| crystal | symmetry | case | functional | result | experiment |
|---|---|---|---|---|---|
| WZ gallium arsenide | - | - | DFT (r2SCAN) | lattice parameter a 3.994 angstrom; cell length c 6.582 angstrom | a = 3.989, c = 6.564 Å (powder) |
| Hf2B3 | Cmcm | Ga substituting for B (site 3 of 3), 1 in 30 | DFT (r2SCAN) | lattice parameter a 3.499 angstrom; length of lattice vector b 20.23 angstrom; cell length c 3.191 angstrom; average of the 2 shortest interatomic distances from the doping site 2.086 angstrom; volume change per atom 1.920 % | - |